Computed values

[MACE-MPA-0 (machine-learned potential)] CuIn4 in P4/nbm, no. 125: bulk modulus B_0 = 42 GPa
[PET-OMat-S (machine-learned potential)] NbVCrCo in I4/mmm, no. 139: bulk modulus B_0 = 191 GPa
[PET-OMat-S (machine-learned potential)] MnPt7Si2 in I4/mmm, no. 139 (remark: not the ground state): bulk modulus B_0 = 199 GPa
[DFT-PBEsol] TaAu4 in I4/m, no. 87: bulk modulus B_0 = 198 GPa
[PET-OMAD-S (machine-learned potential)] Sr4PdAu7Sn2Ge6 in I-42m, no. 121: bulk modulus B_0 = 78 GPa
[PET-OMat-S (machine-learned potential)] Sc2HfZr5N8 in I4/mmm: bulk modulus B_0 = 229 GPa
[PET-MAD-S 1.6+D3(BJ) (machine-learned potential)] CsNaMg2Bi2 in P4mm, no. 99: bulk modulus B_0 = 19 GPa
[hybrid DFT (HSE06)] Sr2Pt2Al3 in C2/m, no. 12: bulk modulus B_0 = 72 GPa
[DFT (r2SCAN)] YNiAl2 in Cmcm, no. 63: bulk modulus B_0 = 97 GPa
[DFT (r2SCAN)] CuCdGaS3 in Cm, no. 8: bulk modulus B_0 = 73 GPa
[MACE-MPA-0 (machine-learned potential)] Ti3Mo2Pt in Cmmm, no. 65: bulk modulus B_0 = 171 GPa
[SevenNet-0 (machine-learned potential)] Zn8S6TeSe in Pm, no. 6: bulk modulus B_0 = 64 GPa
[hybrid DFT (HSE06)] BeZn2CdSeTe3 in Cm: bulk modulus B_0 = 50 GPa
[MACE-MPA-0 (machine-learned potential)] Sc5Al3N8 in R-3m: bulk modulus B_0 = 217 GPa
[DFT-PBEsol] Rb5H3Cl2 in C2/m, no. 12: bulk modulus B_0 = 14 GPa
[rVV10] TiSTe in P2/m: bulk modulus B_0 = 36 GPa
[DFT-PBEsol] Sc4CoCu3 in P4/mmm, no. 123: bulk modulus B_0 = 104 GPa
[PET-OMat-S (machine-learned potential)] TiNbNi in Ima2, no. 46: bulk modulus B_0 = 156 GPa
[PET-OMat-S (machine-learned potential)] Co7Pd4Ni3 in P3m1, no. 156: bulk modulus B_0 = 185 GPa
[PET-OMat-S (machine-learned potential)] NiOsAl4B4 in P4/m, no. 83: bulk modulus B_0 = 203 GPa
[DFT (r2SCAN)] Co8BC3 in C2/m, no. 12 (remark: doubtful: the cells may be in different spin or electronic states, so their differences needn't come from the stated change): bulk modulus B_0 = 223 GPa
[PET-OMAD-S (machine-learned potential)] BaAg5Zn2 in Immm, no. 71: bulk modulus B_0 = 65 GPa
[PET-OMat-S (machine-learned potential)] Sc4IrCo2 in R-3m, no. 166: bulk modulus B_0 = 99 GPa
[PBEsol+D3] Na2TeI6 in R-3, no. 148: bulk modulus B_0 = 17 GPa
[PET-OMat-S (machine-learned potential)] Ga3B5In4P8As4 in C2, no. 5: bulk modulus B_0 = 86 GPa
[PET-OMat-S (machine-learned potential)] Pd5Ag2 in C2/c: bulk modulus B_0 = 138 GPa
[DFT (r2SCAN)] MnAl2O4 spinel (remark: not the ground state; doubtful: two programs disagree under PBEsol): bulk modulus B_0 = 203 GPa [experimental value: bulk modulus = 200 GPa (single crystal, Brillouin scattering)]
[MACE-MPA-0 (machine-learned potential)] V2CoNi2Si4 in P3m1, no. 156: bulk modulus B_0 = 152 GPa
[DFT-PBEsol] KNa2CrO4 in I-42m, no. 121: bulk modulus B_0 = 44 GPa
[DFT-PBEsol] V3Cr5 in P4/mmm, no. 123: bulk modulus B_0 = 251 GPa
[hybrid DFT (HSE06)] La3CSb in Pm-3m, no. 221: bulk modulus B_0 = 68 GPa
[DFT-PBEsol] Co4PdNi in Amm2, no. 38: bulk modulus B_0 = 230 GPa